{"compound": "CeLi2O4Rb2", "space_group": "No. 12", "method": "r2SCAN", "bulk modulus divided by modulus of rigidity": 2.21, "v_l [km s⁻¹]": 4.56, "transverse wave speed c_T [km s⁻¹]": 2.42, "Debye-averaged speed of sound [km s⁻¹]": 2.70, "Debye characteristic temperature [K]": 324, "amorphous limit of the lattice thermal conductivity [W/m-K]": 0.85}
{"compound": "La3Ga2Ge3", "space_group": "Cmcm", "method": "r2SCAN", "remark": "metallic, and in good metals electrons carry most of the heat", "bulk modulus divided by modulus of rigidity": 1.56, "v_l [km s⁻¹]": 4.45, "transverse wave speed c_T [km s⁻¹]": 2.61, "Debye-averaged speed of sound [km s⁻¹]": 2.90, "Debye characteristic temperature [K]": 299, "amorphous limit of the lattice thermal conductivity [W/m-K]": 0.64}
{"compound": "CoDySn", "space_group": "No. 62", "method": "r2SCAN", "remark": "metallic, and in good metals electrons carry most of the heat", "bulk modulus divided by modulus of rigidity": 1.57, "v_l [km s⁻¹]": 4.01, "transverse wave speed c_T [km s⁻¹]": 2.36, "Debye-averaged speed of sound [km s⁻¹]": 2.61, "Debye characteristic temperature [K]": 282, "amorphous limit of the lattice thermal conductivity [W/m-K]": 0.64}
{"compound": "Al7Pd2Sc3", "space_group": "No. 166", "method": "r2SCAN", "remark": "metallic, and in good metals electrons carry most of the heat", "bulk modulus divided by modulus of rigidity": 1.54, "v_l [km s⁻¹]": 6.86, "transverse wave speed c_T [km s⁻¹]": 4.04, "Debye-averaged speed of sound [km s⁻¹]": 4.48, "Debye characteristic temperature [K]": 516, "amorphous limit of the lattice thermal conductivity [W/m-K]": 1.2}
{"compound": "antifluorite Mg2Sn", "space_group": "Fm-3m", "method": "r2SCAN", "bulk modulus divided by modulus of rigidity": 1.26, "v_l [km s⁻¹]": 5.13, "transverse wave speed c_T [km s⁻¹]": 3.18, "Debye-averaged speed of sound [km s⁻¹]": 3.51, "Debye characteristic temperature [K]": 354, "amorphous limit of the lattice thermal conductivity [W/m-K]": 0.73, "lab value": "Debye temperature = 340 K (from elastic constants, from measured elastic constants)"}
{"compound": "CoHfSc", "space_group": "No. 12", "method": "r2SCAN", "remark": "metallic, and in good metals electrons carry most of the heat", "bulk modulus divided by modulus of rigidity": 2.27, "v_l [km s⁻¹]": 4.25, "transverse wave speed c_T [km s⁻¹]": 2.24, "Debye-averaged speed of sound [km s⁻¹]": 2.51, "Debye characteristic temperature [K]": 281, "amorphous limit of the lattice thermal conductivity [W/m-K]": 0.69}
{"compound": "CaO4S", "space_group": "No. 141", "method": "r2SCAN", "bulk modulus divided by modulus of rigidity": 2.34, "v_l [km s⁻¹]": 6.47, "transverse wave speed c_T [km s⁻¹]": 3.38, "Debye-averaged speed of sound [km s⁻¹]": 3.78, "Debye characteristic temperature [K]": 487, "amorphous limit of the lattice thermal conductivity [W/m-K]": 1.4, "lab value": "CaO4S (anhydrite, Cmcm): longitudinal speed of sound = 5.64 km/s (isotropic polycrystalline average), transverse speed of sound = 3.4 km/s"}
{"compound": "FeIr", "space_group": "C2/m", "method": "r2SCAN", "remark": "metallic, and in good metals electrons carry most of the heat", "bulk modulus divided by modulus of rigidity": 2.24, "v_l [km s⁻¹]": 4.99, "transverse wave speed c_T [km s⁻¹]": 2.64, "Debye-averaged speed of sound [km s⁻¹]": 2.95, "Debye characteristic temperature [K]": 371, "amorphous limit of the lattice thermal conductivity [W/m-K]": 1.0}
{"compound": "FeSiP3O11", "space_group": "R-3c", "method": "r2SCAN+U", "bulk modulus divided by modulus of rigidity": 1.34, "v_l [km s⁻¹]": 5.96, "transverse wave speed c_T [km s⁻¹]": 3.64, "Debye-averaged speed of sound [km s⁻¹]": 4.02, "Debye characteristic temperature [K]": 519, "amorphous limit of the lattice thermal conductivity [W/m-K]": 1.4}
{"compound": "In7LaMg5", "space_group": "No. 44", "method": "r2SCAN", "remark": "metallic, and in good metals electrons carry most of the heat", "bulk modulus divided by modulus of rigidity": 2.46, "v_l [km s⁻¹]": 3.62, "transverse wave speed c_T [km s⁻¹]": 1.86, "Debye-averaged speed of sound [km s⁻¹]": 2.08, "Debye characteristic temperature [K]": 213, "amorphous limit of the lattice thermal conductivity [W/m-K]": 0.48}
{"compound": "CuNi2Sr", "space_group": "No. 160", "method": "r2SCAN", "remark": "metallic, and in good metals electrons carry most of the heat", "bulk modulus divided by modulus of rigidity": 2.24, "v_l [km s⁻¹]": 4.46, "transverse wave speed c_T [km s⁻¹]": 2.36, "Debye-averaged speed of sound [km s⁻¹]": 2.64, "Debye characteristic temperature [K]": 297, "amorphous limit of the lattice thermal conductivity [W/m-K]": 0.73}
{"compound": "F12P2Sr", "space_group": "No. 115", "method": "r2SCAN+rVV10", "bulk modulus divided by modulus of rigidity": 2.85, "v_l [km s⁻¹]": 2.90, "transverse wave speed c_T [km s⁻¹]": 1.42, "Debye-averaged speed of sound [km s⁻¹]": 1.59, "Debye characteristic temperature [K]": 199, "amorphous limit of the lattice thermal conductivity [W/m-K]": 0.56}
{"compound": "InRh4S8", "space_group": "No. 216", "method": "r2SCAN", "remark": "metallic, and in good metals electrons carry most of the heat", "bulk modulus divided by modulus of rigidity": 3.58, "v_l [km s⁻¹]": 4.62, "transverse wave speed c_T [km s⁻¹]": 2.08, "Debye-averaged speed of sound [km s⁻¹]": 2.35, "Debye characteristic temperature [K]": 259, "amorphous limit of the lattice thermal conductivity [W/m-K]": 0.67}
{"compound": "ClTl", "space_group": "No. 63", "method": "r2SCAN+rVV10", "bulk modulus divided by modulus of rigidity": 2.95, "v_l [km s⁻¹]": 2.29, "transverse wave speed c_T [km s⁻¹]": 1.11, "Debye-averaged speed of sound [km s⁻¹]": 1.24, "Debye characteristic temperature [K]": 120, "amorphous limit of the lattice thermal conductivity [W/m-K]": 0.26, "lab value": "ClTl (CsCl type, Pm-3m): longitudinal speed of sound = 2.276 km/s (300 K, Hill average from single-crystal constants, ultrasonic pulse), transverse speed of sound = 1.147 km/s (300 K, Hill average from single-crystal constants, ultrasonic pulse); ClTl (Pm-3m): Debye temperature = 124 K"}
{"compound": "alpha-Li3Sb", "method": "r2SCAN", "bulk modulus divided by modulus of rigidity": 1.15, "v_l [km s⁻¹]": 4.62, "transverse wave speed c_T [km s⁻¹]": 2.93, "Debye-averaged speed of sound [km s⁻¹]": 3.22, "Debye characteristic temperature [K]": 355, "amorphous limit of the lattice thermal conductivity [W/m-K]": 0.80}
{"compound": "Ca2RhPd", "space_group": "P4/mmm", "method": "r2SCAN", "remark": "metallic, and in good metals electrons carry most of the heat", "bulk modulus divided by modulus of rigidity": 2.78, "v_l [km s⁻¹]": 4.17, "transverse wave speed c_T [km s⁻¹]": 2.06, "Debye-averaged speed of sound [km s⁻¹]": 2.31, "Debye characteristic temperature [K]": 252, "amorphous limit of the lattice thermal conductivity [W/m-K]": 0.62}
{"compound": "C6H12Cl6N8O2P6", "space_group": "No. 2", "method": "r2SCAN+rVV10", "bulk modulus divided by modulus of rigidity": 2.14, "v_l [km s⁻¹]": 3.24, "transverse wave speed c_T [km s⁻¹]": 1.74, "Debye-averaged speed of sound [km s⁻¹]": 1.94, "Debye characteristic temperature [K]": 247, "amorphous limit of the lattice thermal conductivity [W/m-K]": 0.68}
{"compound": "O8SnZr3", "space_group": "No. 215", "method": "r2SCAN", "bulk modulus divided by modulus of rigidity": 4.98, "v_l [km s⁻¹]": 6.66, "transverse wave speed c_T [km s⁻¹]": 2.65, "Debye-averaged speed of sound [km s⁻¹]": 3.00, "Debye characteristic temperature [K]": 399, "amorphous limit of the lattice thermal conductivity [W/m-K]": 1.3}
{"compound": "Cr2O8Rb2Sr", "space_group": "No. 166", "method": "r2SCAN", "bulk modulus divided by modulus of rigidity": 2.45, "v_l [km s⁻¹]": 4.09, "transverse wave speed c_T [km s⁻¹]": 2.10, "Debye-averaged speed of sound [km s⁻¹]": 2.36, "Debye characteristic temperature [K]": 279, "amorphous limit of the lattice thermal conductivity [W/m-K]": 0.73}
{"compound": "BaIrSiSr", "space_group": "No. 160", "method": "r2SCAN+rVV10", "remark": "metallic, and in good metals electrons carry most of the heat", "bulk modulus divided by modulus of rigidity": 3.63, "v_l [km s⁻¹]": 2.71, "transverse wave speed c_T [km s⁻¹]": 1.22, "Debye-averaged speed of sound [km s⁻¹]": 1.37, "Debye characteristic temperature [K]": 128, "amorphous limit of the lattice thermal conductivity [W/m-K]": 0.28}
{"compound": "Ba6Br2S3Se", "space_group": "No. 12", "method": "r2SCAN+rVV10", "remark": "metallic, and in good metals electrons carry most of the heat", "bulk modulus divided by modulus of rigidity": 1.90, "v_l [km s⁻¹]": 3.83, "transverse wave speed c_T [km s⁻¹]": 2.13, "Debye-averaged speed of sound [km s⁻¹]": 2.37, "Debye characteristic temperature [K]": 218, "amorphous limit of the lattice thermal conductivity [W/m-K]": 0.43}
{"compound": "CSc6Se5", "space_group": "No. 12", "method": "r2SCAN", "remark": "metallic, and in good metals electrons carry most of the heat", "bulk modulus divided by modulus of rigidity": 1.59, "v_l [km s⁻¹]": 5.75, "transverse wave speed c_T [km s⁻¹]": 3.36, "Debye-averaged speed of sound [km s⁻¹]": 3.73, "Debye characteristic temperature [K]": 415, "amorphous limit of the lattice thermal conductivity [W/m-K]": 0.97}
{"compound": "BaIn2Ga4", "space_group": "Immm", "method": "r2SCAN", "remark": "metallic, and in good metals electrons carry most of the heat", "bulk modulus divided by modulus of rigidity": 1.50, "v_l [km s⁻¹]": 3.79, "transverse wave speed c_T [km s⁻¹]": 2.25, "Debye-averaged speed of sound [km s⁻¹]": 2.49, "Debye characteristic temperature [K]": 256, "amorphous limit of the lattice thermal conductivity [W/m-K]": 0.55}
{"compound": "CaMgO6Si2", "space_group": "No. 15", "method": "r2SCAN", "bulk modulus divided by modulus of rigidity": 1.61, "v_l [km s⁻¹]": 7.10, "transverse wave speed c_T [km s⁻¹]": 4.14, "Debye-averaged speed of sound [km s⁻¹]": 4.59, "Debye characteristic temperature [K]": 590, "amorphous limit of the lattice thermal conductivity [W/m-K]": 1.6, "lab value": "longitudinal speed of sound = 7.84 km/s (pyroxene (diopside)), transverse speed of sound = 4.525 km/s (diopside, single crystal, 298 K, Hill average from single-crystal elastic constants, Brillouin scattering), mean speed of sound = 4.989 km/s (measured elastic constants), Debye temperature = 662 K (298 K, from elastic constants)"}